Calculated properties

## K2HgO2 [#139]
optB86b-vdW results
E_form: -1.22 eV/atom

## moganite-type aluminum phosphate
DFT (r2SCAN) results
E_form: -2.86 eV/atom
measured: AlPO4 (berlinite, P3121): formation enthalpy -1733.4 kJ/mol (298.15 K)

## MgPdCd [P63/mmc]
DFT (r2SCAN) results
E_form: -0.46 eV/atom

## CaHfO3 (calcium hafnate) [#148]
DFT (r2SCAN) results
E_form: -3.62 eV/atom
measured: CaHfO3 (Pnma): formation enthalpy -425.1 kcal/mol (298 K)

## D022 niobium trialuminide
DFT (r2SCAN) results
E_form: -0.48 eV/atom

## Ca3Ir2Ga2 [Pbcm]
DFT (r2SCAN) results
E_form: -0.65 eV/atom

## Ti4InN [P63/mmc]
DFT (r2SCAN) results
E_form: -0.70 eV/atom

## Ba7SnW16O48 [#8]
r2SCAN+U results
E_form: -2.39 eV/atom

## NaCl-type strontium sulfide
r2SCAN+rVV10 results
E_form: -2.49 eV/atom
measured: formation enthalpy -473 kJ/mol, or -2.45 eV/atom (298 K, thermochemical tables)

## Y2ScGa3O9 [P63cm]
hybrid DFT (HSE06) results
E_form: -2.85 eV/atom

## PbSn3 [#115]
DFT (r2SCAN) results
E_form: 0.07 eV/atom

## Os2Ge [#62]
DFT (r2SCAN) results
E_form: 0.33 eV/atom

## Ca3BeCo16O32 [P1]
r2SCAN+U results
E_form: -1.37 eV/atom

## SrAg4Ga2 [#65]
r2SCAN+rVV10 results
E_form: -0.23 eV/atom

## HfRuGe [#189]
DFT (r2SCAN) results
E_form: -0.81 eV/atom

## Zr36RhGe17N18 [#187]
DFT (r2SCAN) results
E_form: -1.27 eV/atom

## Sc16H [#164], treated as non-magnetic
DFT (r2SCAN) results
E_form: -0.02 eV/atom

## Ba2ThO4 [#55]
hybrid DFT (HSE06) results
E_form: -3.22 eV/atom

## TiNbSe5 [P-1]
r2SCAN+rVV10 results
E_form: -0.99 eV/atom

## alpha-cadmium chromate
DFT (r2SCAN) results
E_form: -1.72 eV/atom

## Ba8Sr7CaBi8In8O48 [#1]
B3LYP results
E_form: -2.00 eV/atom

## Ge4SeS3 [#2]
DFT (r2SCAN) results
E_form: -0.24 eV/atom

## SiSe [Cmc21]
r2SCAN+rVV10 results
E_form: -0.33 eV/atom

## FeVO4 (iron vanadate) [#12]
r2SCAN+U results
E_form: -2.06 eV/atom
measured: FeVO4 (P-1): formation enthalpy -277.72 kcal/mol (298 K)